Computed values

Within r2SCAN+U, Sr2FeTiO6 in R-3m is found to have a bulk modulus of 173 GPa.
CdIn10GeTe12Se6 in P1 was studied in r2SCAN+rVV10, where its bulk modulus equals 24 GPa.
Within HSEsol, ZnGa2SnN4 in Pc is found to have a calculated band gap of 2.24 eV.
Within DFT (r2SCAN), V4Tc in I4/m is found to have a shear modulus of elasticity of 65 GPa and a modulus of elasticity of 178 GPa.
Within DFT (r2SCAN), Sc8Ti31RuN40 in P4/m is found to have a density of 5.29 g/cm³, a decomposition energy ΔE_d (compound minus competing phases) of 37 meV per atom, an energy of cohesion of 6.61 eV/atom and an electronic DOS g(E_F) of 0.36 per eV per atom.
Sn3(SO4)2(SeO4)4 in P-3 was studied in r2SCAN+rVV10, averaged at 300 K, where its avg. m_h* equals 37.86 mₑ.
Zn5Ga16Sn3SbAs23 in P1 was studied in DFT (r2SCAN), where its density equals 5.36 g/cm³, its decomposition energy ΔE_d (compound minus competing phases) equals 26 meV per atom, its energy of cohesion equals 3.09 eV/atom and its electronic DOS g(E_F) equals 0.17 per eV per atom.
Within r2SCAN+rVV10, a (001)-oriented CsRbPdGe2 surface in P-1 is found to have a work function of 1.49 eV.
Experimentally, K2V3O8 (P4bm) has an ordered moment of 0.72 μB (single crystal, for V, 1.6 K, single-crystal neutron diffraction). Within r2SCAN+U, K2V3O8 in P4bm (remark: the magnetic order is undecided) is found to have a maximum local magnetic moment of 0.63 Bohr magnetons, a saturation magnetisation μ_0M_s of 0.06 T and an energy gain of the FM state over the most stable alternative spin configuration of 0.0 meV per magnetic atom.
Sc4Sn3O12 in P-1 was studied in DFT (r2SCAN), where its formation enthalpy equals -2.89 eV/atom.
YAl3C3 in P63/mmc was studied in DFT (r2SCAN), where its volume equals 12.5 Å^3/atom.
HgF2 in Fm-3m was studied in r2SCAN+rVV10, where its shear modulus of elasticity equals 20 GPa and its modulus of elasticity equals 57 GPa.
Within DD-RSH-CAM, as a correction to r2SCAN+rVV10, a (01-11)-oriented Sr2SF2 surface in P-3m1 is found to have an IP (DD-RSH-CAM) of 6.26 eV and an EA (DD-RSH-CAM) of 0.06 eV.
CdGeI4 in P-3m1 was studied in r2SCAN+rVV10, where its shear modulus of elasticity equals 10 GPa and its modulus of elasticity equals 25 GPa.
Within DFT (r2SCAN), Sr3Mg4ON4 in R-3m is found to have a r2SCAN-calculated ε_inf of 4.94.
The (001) surface of TlCuMg17Cd5S24 in P1 was studied in DFT (r2SCAN), where its E_surf equals 0.98 J/m^2.
Within DFT (PBEsol), Mg8Hf3BiN2 in P-3m1 is found to have a total magnetic moment per atom of 0.00 μB per atom.
Li12SiH16 in I-43m was studied in DFT (r2SCAN), where its bulk modulus equals 23 GPa.
Within DFT (r2SCAN), NaCu3Ti4O12 in P-1 is found to have a bulk modulus of 108 GPa.
AgAl15O24 in R3 was studied in DFT (r2SCAN), where its shear modulus of elasticity equals 149 GPa and its modulus of elasticity equals 372 GPa.
NaRuO4 in I41/a was studied in hybrid DFT (HSE06), where its maximum local magnetic moment equals 0.38 Bohr magnetons, its saturation magnetisation μ_0M_s equals 0.00 T and its energy gain of the FM state over the most stable alternative spin configuration equals -14 meV per magnetic atom.
Within DFT (r2SCAN), CsAg2VSe3S in C2 is found to have a density of 4.87 g/cm³, a decomposition energy ΔE_d (compound minus competing phases) of 41 meV per atom and an energy of cohesion of 3.43 eV/atom.
Within DFT (r2SCAN), MgSc6C2O6 in Cmcm is found to have a volume of 11.6 Å^3/atom.
Within DFT (r2SCAN), Tm4RuPt11 in P4/m is found to have a formation enthalpy of -1.08 eV/atom.